First-principles data

## ZrTi₂W₃N₆ (#156)
DFT-PBEsol results
mean atomic volume: 10 Å^3/atom

## Zr₁₂MnCoTe₄ (#189), +3% (0001) biaxial strain
DFT (LDA) results
a-axis length: 7.910 Å
c-axis length: 6.911 Å
density ρ: 7.622 g/cm^3
average distance from each atom to its closest neighbor: 2.786 Å
minimum first-shell distance around Mn: 2.560 Å
longest Mn–X distance (X = first-shell neighbor): 2.560 Å

## WGeSi (#8), +1.2% uniaxial strain parallel to [100]
DFT-PBE results
DOS within ~0.2 eV of EF: 0.162 states/eV per atom

## Ga₂SeTe₂ (#166)
DFT (LDA) results
remark: doubtful: it includes the strain energy of another functional's geometry
E_f: -0.2 eV atom⁻¹

## ordered Si₀.₃₇₅Ge₀.₆₂₅ (#215), -0.5% (001) biaxial strain
GFN1-xTB (tight binding) results
calculated direct band gap: 0.323 eV

## ordered Zr₀.₅Ti₀.₅Te₂, nanosheet, under an in-plane biaxial strain of +2.4%
r2SCAN+D3(BJ)-ATM results
strain energy Es: 10.16 meV atom⁻¹
mean in-plane 2D stress (positive = tensile): 1.471 N/m

## ordered W₀.₅Mo₀.₅O₂ (#8), at 2 GPa
HSE06@PBE results
calculated E_gap: 1.6 eV

## K3Cl2I (P-6m2), at 2 GPa
HSEsol results
calculated direct band gap: 4.509 eV

## Ca2HfSnO6 (Amm2)
DFT-PBEsol results
minimum optical phonon frequency ω_min at the Γ point (imaginary modes negative): -165.0 cm⁻¹
mean clamped-ion dielectric constant: 4.139

## TiPtSe₄ (#12)
rev-vdW-DF2 results
DOS within ~0.2 eV of EF: 0.297 states/eV per atom

## β-MnO2 (P42/mnm), -1% uniaxial strain along [001]
DFT-PBEsol results
total magnetic moment per atom: 0.0 μ_B/atom

## In4Al2P3Sb2As (Cm)
PET-OMAD-S (machine-learned potential) results
bulk elastic modulus: 58 GPa

## MgSnH₃ (#63), at 6 GPa
DFT-PBEsol results
longest Sn–X distance (X = first-shell neighbor): 2.405 Å
relative change in volume ΔV/V0: -11.42 %

## zinc silicon nitride (ZnSiN₂) (#160), -3% biaxial strain in (0001), no Poisson relaxation
DFT-PBE results
calculated direct band gap: 0.860 eV

## tetragonal lanthanum oxyfluoride, -3.6% uniaxial strain parallel to [110]
DFT-PBEsol results
average lateral strain: 0.935 %

## ordered Cu₂Sb₀.₅As₀.₅ (#99)
PET-OMAD-S (machine-learned potential) results
remark: without LO-TO splitting
highest-frequency Γ mode without LO–TO splitting: 221 cm⁻¹

## ScGaO3 (P63/mmc)
RPBE results
electron effective mass: 0.38 m0

## WTiMo₂Te₈ (#25)
DFT-r2SCAN results
DOS within ~0.4 eV of EF: 0.386 states/eV per atom

## Mg3CdZn2O6 (Cm), -1% biaxial strain in the (001) plane
LAK results
remark: doubtful
reciprocal of the direction-averaged inverse hole effective mass: 1.157 m0

## MgGa₃ (#221)
MACE-MPA-0 (machine-learned potential) results
bulk elastic modulus: 47 GPa

## MoRu (#187), -1.2% (0001) biaxial strain
r2SCAN+SOC results
mean atomic volume: 14 Å^3/atom

## cubic STO, at 20 GPa
GW (G0W0 from PBE) results
calculated E_gap: 3.6 eV
lab value: SrTiO3 (Pm-3m) at ambient pressure: band gap = 3.2 eV (powder, photoelectrochemical photocurrent spectrum)

## orthorhombic LaTiO3 (Pnma), -1.5% biaxial strain in the (001) plane
DFT-PBEsol results
mean atomic volume: 12 Å^3/atom
lab value: unstrained LaTiO3 (Pnma): volume = 12.52 Å³/atom (diffraction)

## SbFeO₃ (#161)
DFT-PBEsol results
largest local magnetic moment (spin contribution): 3.625 μ_B